Computed values

Crystal & Space group & Case & Theory & Remark & Result & experiment \\
\hline
Cr4Zn & I4/m & - & r²SCAN & - & volume 12 Å³/atom & - \\
BiSbTe2S & P2/m & - & PET-MAD-S 1.6+D3(BJ) (machine-learned potential) & - & energy of formation -0.3 eV/atom & - \\
NiSn & P2_13 & - & r2SCAN+SOC & - & density of states within about 0.2 eV of the Fermi level 0.397 states/eV per atom & - \\
C2H2O4 & P2_1/c & - & HSE06+D3(BJ) & - & volume 10 Å³/atom & volume = 9.70 Å³/atom (228 K, diffraction) \\
BaAlGaSiSe6 & P1 & - & PBEsol+D3 & doubtful: it includes the strain energy of another functional's geometry & energy of mixing from BaGa2SiSe6 and BaAl2SiSe6 in the P1 structure 1.532 meV/atom & - \\
NbWVO9 & P3m1 & - & r²SCAN & - & density of states within about 0.4 eV of the Fermi level 0.387 states/eV per atom; spin polarisation near the Fermi level -67.25 %; largest spin moment on one atom 0.283 μB & - \\
PbAg2S2 & P-3m1 & - & GGA-PBEsol & - & elastic constant C33 98.61 GPa; elastic constant C44 25.76 GPa; Poisson's ratio (Hill average) 0.360; longitudinal speed of sound in a polycrystal 3.623 km/s; transverse speed of sound in a polycrystal 1.692 km/s; elastic Debye temperature 204.6 K & - \\
polar orthorhombic HfO2 & Pca2_1 & -0.5% uniaxial deformation along [100] & r²SCAN & - & lowest optical phonon at the zone centre (negative if imaginary) 122.4 cm⁻¹; mean lattice thermal conductivity at 300 K 12.08 W/(m K); mean lattice thermal conductivity at 300 K with a single isotope of each element 12.12 W/(m K) & unstrained HfO2 (phase not stated): thermal conductivity = 1.1 W/(m K) (298 K) \\
LuSc3In4 & I4/mmm & - & r²SCAN & - & energy of formation -0.5 eV/atom & - \\
ZrAgIn2 & P4/mmm & - & r²SCAN & without LO-TO splitting & top optical phonon 195 cm-1 & - \\
CuC4N2H4Cl2 & C2/m & at 3 GPa & rVV10 & - & lowest optical phonon at the zone centre (negative if imaginary) 107.0 cm⁻¹ & - \\
AlSb & F-43m & - & r²SCAN & - & mean lattice thermal conductivity at 300 K 63.49 W/(m K); mean lattice thermal conductivity at 300 K with a single isotope of each element 67.31 W/(m K) & thermal conductivity = 60 W/(m K) (sphalerite, 300 K) \\
Ta2Nb3Ge & R-3m & - & MACE-MPA-0 (machine-learned potential) & - & energy of formation 0.0 eV/atom & - \\
ZrTaSn2S8 & C2/m & - & r²SCAN & - & mean distance from the Ta site to its 6 nearest neighbours 2.471 Å & - \\
KZrO3 & C2/m & - & vdW-DF-cx & - & calculated smallest direct gap 3.378 eV & - \\
Sn2Se5 & C2/m & - & GGA-PBEsol & - & elastic Debye temperature 154.1 K & - \\
NaLiTa2S4 & P-3m1 & - & r²SCAN & - & lowest optical phonon at the zone centre (negative if imaginary) 45.66 cm⁻¹ & - \\
NbSi3CGe3 & Pmm2 & - & PET-MAD-S 1.6 (machine-learned potential) & - & volume 19 Å³/atom & - \\
GeSiO4 & I-4 & - & HSE & - & energy of formation -2.4 eV/atom & - \\
delafossite PdCoO2 & R-3m & +2.4% shear strain between [11-20] and [1-100] & r2SCAN+rVV10 & - & calculated band gap 0.0 eV & unstrained PdCoO2 (R-3m): band gap = 0 eV (a metal, no gap) \\
LaYTl2Te2S2 & P2/m & - & vdW-DF-cx & doubtful: it includes the strain energy of another functional's geometry & energy of formation -1.3 eV/atom & - \\
SnSi3 & P3m1 & (0001) in-plane biaxial strain of -0.75% & mBJ & - & calculated smallest direct gap 0.734 eV & - \\
Zn3Be3Se5Te & P3m1 & - & r2SCAN+SOC & - & energy of formation -0.8 eV/atom & - \\
Zr3TiO8 & P-43m & - & r²SCAN & - & lowest optical phonon at the zone centre (negative if imaginary) 140.5 cm⁻¹; mean electronic relative permittivity 5.326; long-wavelength refractive index (mean over directions) 2.308; birefringence (extraordinary less ordinary index) 0.000 & - \\
MgZn2P2 & P-3m1 & - & PET-OMat-S (machine-learned potential) & - & shear modulus (Hill average) 35.96 GPa; Young's modulus (Hill average) 91.80 GPa; elastic constant C11 139.3 GPa; elastic constant C12 48.98 GPa; elastic constant C13 29.91 GPa; elastic constant C33 123.1 GPa & - \\
yavapaiite-type SrGeP2O8 & C2/m & -0.5% uniaxial deformation along [010] & r2SCAN+D3(BJ)-ATM & - & mean electronic relative permittivity 2.800; long-wavelength refractive index (mean over directions) 1.673 & - \\
SnPb5Te6 & P-31m & - & LAK & doubtful: the gap is so narrow that the bands may be inverted & hole mass (harmonic mean over directions) 0.162 m_e & - \\
α-PbO & P4/nmm & - & rVV10 & without LO-TO splitting & top optical phonon 386 cm-1 & - \\
CsMg2Cd2As3 & P4mm & - & PET-OMat-S (machine-learned potential) & - & bulk modulus 26 GPa & - \\
SiSn & P6_3mc & - & GGA-PBEsol & without LO-TO splitting & top optical phonon 347 cm-1 & - \\
Cr2Mn3Al & P4/mmm & +3% (001) biaxial strain, out-of-plane dimension fixed & HSE & - & density of states within about 0.2 eV of the Fermi level 0.195 states/eV per atom; energy relative to the unstrained cell 39.21 meV/atom; mean in-plane stress, positive in tension 17.68 GPa & - \\
Al2Ni3As & R-3m & - & SCAN & - & calculated band gap 0.0 eV & - \\